Simulation summary

Formula  Space group  System  Theory  Remark  Result  experiment
cubic Au$_{2}$ZnGa$_{3}$  Pn$\bar{3}$m, No. 224  -  OFR2  doubtful  electronic DOS in a window of about ±0.4 eV centered on the Fermi energy 0.348 states/eV per atom  -
triclinic C$_{18}$H$_{16}$Cl$_{2}$N$_{4}$Pd  P$\bar{1}$, No. 2  at 0.5 GPa  HSE06+D3  -  volume 10.2 Å³/atom  C18H16Cl2N4Pd (P-1) at ambient pressure: volume 10.83 Å³/atom (293 K, diffraction)
Cu2HfSSe2  C2/m  -  r²SCAN  -  heat of formation -0.93 eV per atom  -
orthorhombic UWB$_{4}$  Cmmm, No. 65  +3% biaxial strain in the (001) plane  BLYP  doubtful  net magnetization 0.13 μB per atom  -
rhombohedral NpO$_{2}$F$_{2}$  R$\bar{3}$m, No. 166  +3% uniaxial strain along [11-20]  rVV10  doubtful  strain energy per atom 5.067 meV per atom  -
cubic Ag$_{2}$HfSO$_{6}$  Fm$\bar{3}$m, No. 225  at 2.5 GPa  r²SCAN  doubtful  hole effective mass (harmonic mean over directions) 3.508 m_e  -
trigonal TiTa$_{3}$Co$_{7}$Cu  P3m1, No. 156  -  PET-OMat-S (machine-learned potential)  -  B$_{0}$ 199 GPa  -
monoclinic Y$_{4}$Hf$_{3}$Si$_{3}$O$_{18}$  Cm, No. 8  -  GGA-PBEsol  -  volume 11.9 Å³/atom  -
monoclinic Pb$_{3}$Hg$_{2}$S$_{2}$Te$_{3}$  Cm, No. 8  -  GGA-PBEsol  -  calculated density 8.546 g/cm3; average nearest-neighbor distance 2.834 Å; unit cell dimension a 15.02 Å; unit-cell parameter b 4.314 Å; c-axis length 10.33 Å; lattice parameter β (conventional cell) 121.5 °  -
monoclinic Mn$_{7}$Ga$_{2}$O$_{6}$  C2/m, No. 12  -  vdW-DF-C09  doubtful: it includes the strain energy of another functional's geometry  heat of formation -1.12 eV per atom  -
cubic CaH$_{2}$  Fm$\bar{3}$m, No. 225  -0.5% biaxial strain in the (001) plane  r²SCAN  -  strain energy per atom 0.332 meV per atom; direction-averaged in-plane stress σ$_{ip}$ (positive for tension) -0.560 GPa  -
monoclinic V$_{3}$SnGe$_{5}$  C2, No. 5  -  SOGGA11  -  calculated E$_{g}$ 0.00 eV  -
tetragonal W$_{3}$Mo$_{2}$Ru$_{5}$  P4/mmm, No. 123  -  HSE  doubtful: it includes the strain energy of another functional's geometry  heat of formation 0.10 eV per atom  -
rhombohedral CdHg$_{2}$Zn$_{2}$S$_{5}$  R3m, No. 160  -  GGA-PBEsol  doubtful: the gap is so narrow that the bands may be inverted  hole effective mass (harmonic mean over directions) 0.158 m_e  -
rhombohedral Li$_{6}$UO$_{6}$  R$\bar{3}$m, No. 166  -  PBEsol+U+SOC  -  volume 11.4 Å³/atom  volume 11.35 Å³/atom (diffraction)
α-PbO2-type SnO$_{2}$  Pbcn, No. 60  -1.2% uniaxial strain along [001]  GGA-PBEsol  -  volume 11.9 Å³/atom  unstrained SnO2 (P42/mnm): volume 11.92 Å³/atom (diffraction)